DFT results

According to revPBE+D3(BJ), In3GaSe3S [#156] (biaxially strained by +1.5% in the (0001) plane) has a calculated band gap of 0.3 eV. At the revPBE level, HfZrO4 [Pc] (at 3 GPa) shows a calculated band gap of 3.8 eV. At the GW (G0W0@PBE) level, rock-salt AgCl [Fm-3m] shows a calculated band gap of 2.4 eV. In experiments on it, the band gap is 3.2 eV (298 K). At the HSE06 hybrid DFT level, manganese selenate [#63] (FM spin arrangement) (remark: doubtful: the step to a band edge, which was taken from another method's bands, may not hold here) shows a calculated band gap of 2.8 eV. According to DFT (PBE), K5Sr2As3 (potassium strontium arsenide) [#139] has a calculated band gap of 0.2 eV. According to GW (G0W0@PBEsol), zinc-blende aluminum phosphide (at the lattice parameters of GaP) has a calculated band gap of 2.3 eV. Experiment gives unstrained AlP (zincblende, F-43m) a band gap of 2.45 eV (298 K, indirect). According to DFT-LDA, alpha-silicon nitride [#159] has a calculated band gap of 4.6 eV. When Si3N4 (P31c) is measured, the optical gap is 5.6 eV (powder, diffuse reflectance edge). At the DFT (PBEsol) level, stannite Cu2ZnGeTe4 (uniaxial strain ∥ [001]: +3%) shows a calculated band gap of 0.0 eV. At the PBE0 level, Ba4Nb2O9 (barium niobium oxide) [#176] (biaxially strained by +1.6% in the (0001) plane) shows a calculated band gap of 5.9 eV. At the revTPSS level, copper scandium oxide [#186] (P = 2.5 GPa) shows a calculated band gap of 0.0 eV. When CuScO2 (phase not stated) at ambient pressure is measured, the optical gap is 3.3 eV. According to DFT-LDA, RbAsTe2 [P4/mbm] has a calculated band gap of 0.0 eV. At the DFT (PBE) level, ordered In0.5Ga1.5O3 [#146] (under uniaxial strain of +2.4% in the [0001] direction, other dimensions fixed) shows a calculated band gap of 1.7 eV. When In0.5Ga1.5O3 (alloy, monoclinic beta-Ga2O3 type (dominant), C2/m) is measured, the band gap is 4.55 eV (film).